glaserite-type K$_3$NaSe$_2$O$_8$, +3% [1$\bar{1}$00] uniaxial strain, lateral dimensions fixed; LDA; electron band mass 0.53 m₀
BiGaO$_3$ in I4/mcm, no. 140; LDA; electron band mass 0.23 m₀
SnSiC2 in R3m; BLYP; electron band mass 0.33 m₀
ZnLu2S4 in Fd-3m; PBE; electron band mass 0.22 m₀
SnTiO$_3$ in Amm2, no. 38, under an applied pressure of 10 GPa; r2SCAN; electron band mass 0.88 m₀
Si (silicon) in C2/m, no. 12, under uniaxial strain of +2.4% in the [100] direction; PBE (remark: doubtful); electron band mass 0.31 m₀; vs measured: unstrained Si (phase not stated): electron mass = 0.19 m_e (light electrons (smaller of two masses))
BaZrO$_3$ (BZO) in I4/m, no. 87; r2SCAN; electron band mass 1.80 m₀
Pb$_2$Cd$_4$Se$_3$Te$_3$ in P3m1, no. 156; GLLB-SC; electron band mass 0.29 m₀
GeSi5N8 in Pm, +0.8% biaxial strain in the (010) plane; LDA; electron band mass 0.79 m₀
Hf2ZrSiO8 in R3m; r2SCAN; electron band mass 1.34 m₀
In$_2$GaAlO$_6$ in P$\bar{6}$m2, no. 187, +1.6% [0001] uniaxial strain, lateral dimensions fixed; SCAN; electron band mass 0.24 m₀
ordered Hf$_{0.25}$Ti$_{0.75}$O$_2$ in Cmmm, no. 65, ε$_{biax}$ = +3% in the (010) plane; PBE (remark: doubtful); electron band mass 1.15 m₀
GaSe (gallium(II) selenide), free-standing 2D crystal; PW91; electron band mass 0.16 m₀
La$_4$CuAlO$_8$ in C2/m, no. 12, ε$_{biax}$ = +1.2% in the (010) plane; PBEsol (remark: doubtful); electron band mass 1.58 m₀
wurtzite GaN in P63mc, -0.75% biaxial strain in the (0001) plane; PBE+D3(BJ); electron band mass 0.16 m₀; vs measured: unstrained GaN (P63mc): electron mass = 0.22 m_e (300 K, experimental literature value)
As$_2$SiMoO$_8$ in Pm, no. 6; rev-vdW-DF2; electron band mass 1.69 m₀